We ran PET-OMAD-S (machine-learned potential) on KCuAgBiCl6 (R3) and found that its formation energy from the elements is -1.0 eV per atom.

When ordered AlSb₀.₂₅P₀.₇₅ (P2₁, monoclinic) is calculated with AM05 (remark: doubtful: it includes the strain energy of another functional's geometry), the formation energy from the elements is -0.2 eV per atom.

We ran HSE06 on LaPd (Cmcm, orthorhombic) and found that its calculated electronic band gap is 0.0 eV.

We ran PET-MAD-S 1.6+D3(BJ) (machine-learned potential) on bismuth sulfobromide (BiSBr) (P2₁/m, monoclinic) and found that its V/N is 31 Å^3/atom. In experiments on BiSBr (Pnma), the volume is 26.00 Å³/atom (diffraction).

When AgAlSnS₄ (I-4, tetragonal) is calculated with r²SCAN, the average ε∞ is 5.627, the n_avg (long-wavelength limit, mean over directions) is 2.372 and the optical anisotropy Δn (ne − no) is -0.039.

We ran PET-OMat-S (machine-learned potential) on Hg4SSe2Te (R3m) (remark: without LO-TO splitting) and found that its highest phonon wavenumber at q = 0 (without LO–TO splitting) is 224 cm⁻¹.

When Y₂Sc₃In₂N₇ (R3m, rhombohedral) (biaxially strained by -4.5% in the (0001) plane, cell otherwise fixed) is calculated with r²SCAN, the minimum optical phonon frequency ω_min at the Γ point (imaginary modes negative) is 73.98 cm⁻¹.

When CsAuMnTe₂ (Cmme, orthorhombic) (at the lattice parameters of CsAuHgTe₂) is calculated with r2SCAN+rVV10, the magnetization M is 1.0 μB/atom.

We ran r²SCAN on titanium orthosilicate (TiSiO₄) (I-4, tetragonal) and found that its calculated electronic band gap is 4.6 eV.

When ZnSn₂ (Fm-3m, cubic) is calculated with AM05 (remark: doubtful: the k-mesh, or the interpolation on it, may be too coarse), the near-Fermi-level density of states (DOS, window half-width ≈ 0.2 eV) is 0.173 states/eV per atom and the mean Fermi speed is 6.645 10⁵ m/s.

When Al₅P₃Se₃ (Pmm2, orthorhombic) is calculated with PBEsol, the transverse elastic wave velocity in the polycrystal is 3.103 km/s and the elastic-constant Debye temperature TD is 365.7 K.

We ran HSE06 on NbIrCuAl (F-43m, cubic) (at the lattice parameters of NbCoCuAl) (remark: doubtful) and found that its calculated electronic band gap is 0.4 eV.

We ran TM on 4H-silver (P6₃/mmc, hexagonal) and found that its V/N is 17 Å^3/atom. As measured, it has a volume of 18.04 Å³/atom (diffraction).

When 3R-molybdenum diselenide (uniaxial strain ε = +1.5% along [11-20]) is calculated with PBEsol on HSE06 bands+SOC, the isotropically averaged electron mobility μe at room temperature is 90.66 cm² V⁻¹ s⁻¹, the μe along the stress axis at room temperature is 115.7 cm² V⁻¹ s⁻¹, the mean electron mobility transverse to the applied stress at room temperature is 78.16 cm² V⁻¹ s⁻¹, the isotropically averaged hole mobility (T = 300 K) is 201.4 cm² V⁻¹ s⁻¹ and the μp (∥ stress, 300 K) is 267.1 cm² V⁻¹ s⁻¹. Measurements on MoSe2 (P63/mmc) find an electron mobility of 15 cm²/(V s) (298 K, n-type).

When YAgS2 (P212121) is calculated with r²SCAN, the CBM effective mass is 1.08 m₀.

When titanium disulfide (TiS₂) (P4₂/mnm, tetragonal) (at p = 2 GPa) is calculated with PBEsol, the calculated electronic band gap is 0.0 eV. As measured, TiS2 (P-3m1) at ambient pressure has a band gap of 0.2 eV (approximate, degenerate semiconductor).